Simulation summary

PBEsol predicts that S [Pm-3m] has an atomic volume of 16 Å3/atom. Experiment gives S (Fddd) a volume of 26.15 Å³/atom (293 K, diffraction).
PBE+D3(BJ) predicts that WS2 (tungsten sulfide) [P6_3/mmc] ([1-100] axis strained by +1.5%, remaining dimensions unchanged) has a directional harmonic mean hole mass ⟨1/mh*⟩⁻¹ of 0.614 m0, a strain energy Es of 2.926 meV/atom and a uniaxial stress σ (positive in tension) of 3.658 GPa. As measured, WS2 (single layer, P63/mmc) has a hole mass of 0.4 m_e (monolayer, film, 110 K, ARPES).
SevenNet-0 (machine-learned potential) gives HfZr2Ti3N6 (hafnium zirconium titanium nitride) [P3m1] (+1% biaxial strain parallel to (11-20), zero out-of-plane strain) a strain energy Es of 3.959 meV/atom and a mean biaxial stress (tension positive) of 5.740 GPa.
PBEsol gives BaPb2Sn3O9 (barium lead tin oxide) [P4/mmm] (+1.5% axial strain in the [110] direction) a mean strain normal to the load axis of -0.387 %.
MACE-MPA-0 (machine-learned potential) predicts that Sn2GeSe3 [P-3m1] (-0.75% biaxial strain in the (0001) plane) has a strain energy Es of 0.495 meV/atom and a mean biaxial stress (tension positive) of -0.410 GPa.
PET-OMat-S (machine-learned potential) gives Hf2WC3 (hafnium tungsten carbide) [I4/mmm] a formation energy from the elements of -0.6 eV/atom.
PW91 gives the Ni-Fe compound Ni3Fe [Pmmn] ([100]–[001] shear strain: +4.5%) a magnetic moment of 1.1 μ_B/atom. In experiments on unstrained Ni3Fe (Pm-3m), the saturation moment per atom is 1.183 μB (magnetic induction).
SevenNet-l3i5 (machine-learned potential) predicts that NaO3F [P2_13] has a lowest zone-center optical phonon frequency (negative if imaginary) of -78.22 cm-1.
HSE06@PBE gives SiC [Cm] a calculated smallest direct gap of 1.729 eV. Measurements on SiC (3C, F-43m) find a smallest direct gap of 6.0 eV (298 K).
PBE gives HfVN2 (hafnium vanadium nitride) [P-6m2] (in the unit cell of HfNbN2) an average DOS within approximately ±0.2 eV of the Fermi level of 0.491 states/eV per atom and an average vF of 2.886 10⁵ m/s.
PBEsol predicts that Sc2BiAlO6 [P-6m2] has a calculated smallest direct gap of 2.043 eV.
PBEsol gives Sc2ZnSnO6 [P-6m2] (at 4 GPa) a ΔV/V0 of -2.277 %.
PBEsol predicts that CoRu2 [P-3m1] (on the lattice of CoAl2) has an avg. NN distance rNN of 2.550 Å and an average nearest-neighbor distance at the 3-coordinate Ru site of 2.550 Å.
r2SCAN predicts that Ge2SiN4 [Cc] (+2.25% shear strain between [010] and [001]) has a calculated band-gap energy of 3.1 eV.
PBE predicts that Pb3Zr2TiO9 (lead zirconium titanium oxide) [Amm2] (under biaxial strain of -0.5% in the (001) plane) has an atomic volume of 14 Å3/atom.
revPBE predicts that beta-SrSi2 has an average DOS within approximately ±0.2 eV of the Fermi level of 0.294 states/eV per atom.